Computed values

According to PET-MAD-S 1.6 (machine-learned potential), Nb4CN3 (Pmm2, No. 25) (remark: without LO-TO splitting) has a highest Γ-point phonon frequency of 710 1/cm. According to GGA-PBEsol, TiHfPb2O6 (Pmm2, No. 25) ((001)-plane biaxial strain: +1%, cell clamped out of plane) (remark: without LO-TO splitting) has a highest Γ-point phonon frequency of 699 1/cm. According to PET-OMat-S (machine-learned potential), Si3Ge13 (P3m1, No. 156) (remark: without LO-TO splitting) has a highest Γ-point phonon frequency of 378 1/cm. At the MACE-MPA-0 (machine-learned potential) level, HgSrPI (Pmm2, No. 25) (constrained to the SrHgPBr lattice) (remark: without LO-TO splitting) shows a highest Γ-point phonon frequency of 313 1/cm. At the rev-vdW-DF2 level, HfTe2 (P-3m1, No. 164) ((0001)-plane biaxial strain: +2%, cell clamped out of plane) (remark: without LO-TO splitting) shows a highest Γ-point phonon frequency of 165 1/cm. At the r²SCAN level, Re2CsP2 (I4/mmm, No. 139) (constrained to the CsMn2P2 lattice) (remark: without LO-TO splitting) shows a highest Γ-point phonon frequency of 417 1/cm. At the PBEsol+D3(BJ) level, zinc-blende MgSe (F-43m) (remark: without LO-TO splitting) shows a highest Γ-point phonon frequency of 288 1/cm. At the GGA-PBEsol level, Y2TaNbO8 (C2) (remark: without LO-TO splitting) shows a highest Γ-point phonon frequency of 802 1/cm. According to LDA, Sn2SeTe (R-3m, No. 166) (remark: without LO-TO splitting) has a highest Γ-point phonon frequency of 132 1/cm. When unstrained In2O3 (cubic bixbyite, Ia-3) is measured, the highest zone-centre phonon is 628 cm⁻¹ (powder, 300 K, Raman scattering). At the GGA-PBEsol level, Rh2O3(III)-type In2O3 (under +2.25% shear between [100] and [001]) (remark: without LO-TO splitting) shows a highest Γ-point phonon frequency of 595 1/cm. At the LDA level, Cs3NaH4 (Pmmm, No. 47) (remark: without LO-TO splitting) shows a highest Γ-point phonon frequency of 848 1/cm. According to r²SCAN, fluorite-type CoSi2 (Fm-3m) (remark: without LO-TO splitting) has a highest Γ-point phonon frequency of 348 1/cm. According to MACE-MPA-0 (machine-learned potential), PtTe2 (P-3m1) (remark: without LO-TO splitting) has a highest Γ-point phonon frequency of 160 1/cm. According to SevenNet-l3i5 (machine-learned potential), PbSb2O6 (R3, No. 146) (remark: without LO-TO splitting) has a highest Γ-point phonon frequency of 657 1/cm. At the GGA-PBEsol level, TlIn2P3 (P3m1) (+4.5% uniaxial strain along [1-100]) (remark: without LO-TO splitting) shows a highest Γ-point phonon frequency of 317 1/cm. At the SevenNet-l3i5 (machine-learned potential) level, ZrTi2SrO6 (P4/mmm, No. 123) (remark: without LO-TO splitting) shows a highest Γ-point phonon frequency of 780 1/cm.